Computed values

Formula & Space group & Functional & Mean atomic volume [Å^3/atom] & measured \\
\hline
VIrGa & P-62m & r²SCAN+rVV10 & 13.8 & - \\
AgCuIn2S4 & I-42m & PET-MAD-S 1.6 (machine-learned potential) & 22.8 & - \\
CrAgO$_{3}$F & No. 12 & r²SCAN+D3(BJ) & 13.9 & - \\
Ru$_{2}$SbAsS$_{2}$ & No. 4 & DFT (PBEsol) & 17.1 & - \\
B19 IrW & - & DFT (r2SCAN) & 15.0 & volume 14.78 Å³/atom (diffraction) \\
molybdenum gallium boride Mo$_{3}$GaB$_{3}$ & No. 44 & DFT (PBEsol) & 11.2 & - \\
Zn$_{4}$Hg$_{8}$Se$_{6}$Te$_{3}$S$_{3}$ & No. 8 & DFT (r2SCAN) & 27.6 & - \\
cadmium mercury sulfide Cd$_{3}$HgS$_{4}$ & No. 38 & Stillinger-Weber (force field) & 27.3 & - \\
wurtzite CdO & No. 186 & DFT (PBEsol) & 16.0 & CdO (Fm-3m): volume 12.95 Å³/atom (diffraction) \\
HfTa & Pm-3m & MS0 & 19.1 & - \\
La2Pd2Ge & P4/mbm & r²SCAN+D3(BJ)-ATM & 23.2 & - \\
CsRb2ScF6 & Fm-3m & DFT-LDA & 20.3 & - \\